Computed values

Cs2SbOF5 (I4mm) by evGW0@r2SCAN -> computed smallest direct gap 7.269 eV
GaAlPSb (Pmm2), +3% biaxial strain in the (010) plane, other dimensions held by SCAN0 -> computed smallest direct gap 1.476 eV
In3Ga2Al2P7 (R3m) by MS1 -> computed smallest direct gap 1.524 eV
B1 aluminium nitride, +0.8% strain applied along the [111] axis by TASK -> computed smallest direct gap 7.464 eV; vs measured: AlN (F-43m): smallest direct gap = 5.93 eV (film, spectroscopic ellipsometry)
PtS (platinous sulfide) (P42/m), -4.5% strain along [110], no Poisson relaxation by TPSSh -> computed smallest direct gap 1.072 eV; vs measured: unstrained PtS (P42/mmc): optical gap = 0.8 eV (298 K)
MgGaTlSe2Te2 (C2), +1.5% shear strain between [001] and [010] by DFT (r2SCAN) -> computed smallest direct gap 0.864 eV
BiInO2S (P4mm), with the lattice vectors of BiGaO2S by hybrid DFT (HSE06) -> computed smallest direct gap 4.093 eV
HgN2 (C2/m) by hybrid DFT (HSE06) -> computed smallest direct gap 1.159 eV